DFT results

We ran DFT (r2SCAN) on the neutral Cu interstitial (Cu(i)) in Fr2NiCl6 (space group Fm-3m, no. 225) (supercell size: 36 atoms) (remark: doubtful) and found that its total spin magnetic moment of the cell is 1 μB and its highest spin moment of any atom is 0.917 μB.
When a neutral vacant Pd site (Va(Pd)) (site 1 of 5) in Y3VPd12 (space group P4/mmm, no. 123) (pure-element reservoirs, 32-atom supercell) is calculated with r2SCAN+D3(BJ) (remark: doubtful: it includes the strain energy of another functional's geometry), the energy of formation is 1.93 eV.
We ran hybrid DFT (HSE06) on the (11-20) surface of Ti4AuInC2 (space group P-6m2) (6.1 Å film) and found that its E_vac − EF is 3.51 eV.
When Ba3Fe2SnO9 (space group P4/mmm, no. 123) is calculated with DFT (r2SCAN) (remark: doubtful), the spin polarization around the Fermi energy is 50.07 %.
We ran DFT-PBEsol on WAl2 (space group Fmmm) and found that its near-Fermi-level density of states (DOS, window half-width ≈ 0.4 eV) is 0.810 states/eV per atom.
When a neutral Ba vacancy (site 2 of 2) in Ba3HfTi2O9 (space group P-3m1) (30-atom cell) is calculated with DFT-PBEsol (remark: doubtful: the moment doesn't fit the electron count, so bands are partly filled on this k-mesh), the total spin magnetic moment of the cell is 1.89 μB and the highest spin moment of any atom is 0.287 μB.
When a Fe atom occupying a Cd lattice site (Fe(Cd)) in chalcopyrite CdGeP2 (on 1 of 8 sublattice sites) is calculated with DFT (r2SCAN), the total spin magnetic moment of the cell is 4 μB and the highest spin moment of any atom is 3.274 μB.
When Ga3Al2N2P3 (space group I-4m2, no. 119) is calculated with MACE-MPA-0 (machine-learned potential), the ΔHf is -0.50 eV per atom.
We ran SOGGA11 on BaSr3Au8Al4Sn4 (space group I4mm) and found that its mixing enthalpy with respect to P4/nmm BaAu2AlSn and P4/nmm SrAu2AlSn is -0.333 meV atom⁻¹.
When a Cl atom occupying a Se lattice site (Cl(Se)) in a sheet of TaSe2 (on 1 of 24 sublattice sites) is calculated with DFT-PBEsol, the E_vac − EF is 5.39 eV.
When a neutral Pd-on-Sc antisite defect (Pd(Sc)) (next to 12 Cu and 4 Sc) in Sc3PdCu8 (space group P3m1, no. 156) (supercell size: 36 atoms) is calculated with WC, the near-Fermi-level density of states (DOS, window half-width ≈ 0.4 eV) is 0.578 states/eV per atom.
When a Ge atom occupying an As lattice site (Ge(As)) (site 1 of 2) in Ba8AgAs5 (space group I-4, no. 82) (5% Ge substitution) is calculated with DFT-PBEsol (remark: doubtful: differences from other cells or methods may come from unequal k-meshes, smearings or other settings), the highest spin moment of any atom is 0.447 μB.
When the (10-10) face of BaZrNb2O8 (space group P-3m1, no. 164) (5.1 Å thick) is calculated with SCAN, the ionization energy is 6.42 eV.
When a neutral vacant Ga site (Va(Ga)) (site 2 of 2) in ordered In0.5Ga0.5Se (space group P3m1, no. 156) (pure-element reservoirs, 32-atom supercell) is calculated with r2SCAN+D3(BJ), the energy of formation is 2.46 eV.
We ran DFT-PBEsol on La3Ag2NiGa2Sn (space group Amm2) (remark: doubtful) and found that its mixing enthalpy with respect to P-62m La3Ag2NiSn3 and P-62m La3Ag2NiGa3 is -1.590 meV atom⁻¹.
We ran MS-B86bl on an As atom occupying a Si lattice site (As(Si)) (site 2 of 4) in HfTi4Mo3Si8 (space group Pmm2, no. 25) (on 1 of 16 sublattice sites) and found that its near-Fermi-level density of states (DOS, window half-width ≈ 0.4 eV) is 0.560 states/eV per atom.
We ran DFT (r2SCAN) on the (10-10) surface of RhNiP (space group P-62m) (5.1 Å film) and found that its mean nearest-neighbor separation is 2.255 Å, its distance between the top and bottom atomic planes of the slab is 3.666 Å and its minimum distance between any two atoms is 2.220 Å.
When a neutral Si-on-Fe antisite defect (Si(Fe)) in CaFeNiSi2 (space group I-4m2, no. 119) (supercell size: 45 atoms) is calculated with DFT (r2SCAN), the near-Fermi-level density of states (DOS, window half-width ≈ 0.4 eV) is 0.491 states/eV per atom.
We ran hybrid DFT (HSE06) on a neutral vacant Y site (Va(Y)) in Y2Ge3 (space group Immm, no. 71) (yttrium-rich, 25 atoms/cell) (remark: doubtful: it includes the strain energy of another functional's geometry) and found that its energy of formation is 4.19 eV.
We ran DFT-PBEsol on Au3Al3SeS5 (space group Cm) and found that its polycrystalline shear wave velocity is 2.106 km/s and its elastic Debye temperature θD is 261.3 K.
We ran r2SCAN+SOC on the (010) face of Mg2La3Au3Sn (space group Amm2, no. 38) (6.5 Å thick) (remark: doubtful: it includes the strain energy of another functional's geometry) and found that its surface energy is 1.15 J m-2.
When InAl2C (space group C2/m, no. 12) is calculated with DFT-PBEsol, the volume is 15.8 Å³/atom.
When a Se atom occupying a Cl lattice site (Se(Cl)) in double perovskite Cs2NaBiCl6 (on 1 of 18 sublattice sites) is calculated with HISS, the calculated largest spacing between adjacent energy levels near the Fermi level is 3.496 eV, the total spin magnetic moment of the cell is 1 μB and the highest spin moment of any atom is 0.762 μB. Experiment gives undoped Cs2NaBiCl6 (Fm-3m) an optical gap of 3.42 eV (UV-vis absorption).
We ran DFT-PBEsol on a S atom occupying an O lattice site (S(O)) (2-fold site) in In6TeO12 (space group R-3, no. 148) (4.17% S substitution) and found that its onset energy of strong light absorption (abs. coeff. 10/μm) is 2.822 eV, its optical reflectivity at a wavelength of 589 nm is 18.39 %, its refractive index at 589 nm is 2.482, its Im(ñ) at 589 nm is 0.200, its refractive index at 193 nm is 2.260 and its Im(ñ) at 193 nm is 0.796.
When the (001) surface of In2VO5 (space group Cmcm) (15.4 Å film) is calculated with DFT (r2SCAN), the mean nearest-neighbor separation is 1.934 Å, the distance between the top and bottom atomic planes of the slab is 13.68 Å and the minimum distance between any two atoms is 1.672 Å.
We ran DFT (r2SCAN) on the (100) face of CoPdNi (space group C2/m, no. 12) (10.6 Å thick) and found that its total magnetic moment per atom is 1.03 μ_B/atom.
We ran DFT (r2SCAN) on the (100) face of Y3CBi (space group P4/mbm, no. 127) (6.9 Å thick) and found that its mean nearest-neighbor separation is 2.515 Å, its distance between the top and bottom atomic planes of the slab is 6.291 Å and its minimum distance between any two atoms is 2.236 Å.
When the (100) face of GaAl2BN4 (space group I-4, no. 82) (8.5 Å thick) is calculated with PET-MAD-S 1.6+D3(BJ) (machine-learned potential), the surface energy is 5.25 J m-2.
We ran hybrid DFT (HSE06) on ZnCu4 (space group C2/m, no. 12) and found that its near-Fermi-level density of states (DOS, window half-width ≈ 0.4 eV) is 0.215 states/eV per atom.
We ran DFT (LDA) on Sc8C4N (space group R-3m) (remark: doubtful: the average over energy may be far from the value at the Fermi level itself, and can even change the other way) and found that its near-Fermi-level density of states (DOS, window half-width ≈ 0.4 eV) is 0.626 states/eV per atom.
When a Mo atom occupying a vanadium lattice site (Mo(V)) in VPd3 (space group Pm-3m, no. 221) (11.1% Mo substitution) is calculated with DFT-PBEsol, the lattice parameter a is 3.845 Å, the ⟨d⟩ from the doped site to its 12 NNs is 2.718 Å and the per-atom volume change ΔV/V0 is 0.564 %.
When the (110) face of TaPt2 (space group I4/mmm, no. 139) (7.2 Å thick) is calculated with hybrid DFT (HSE06) (remark: doubtful: it includes the strain energy of another functional's geometry), the surface energy is 2.01 J m-2.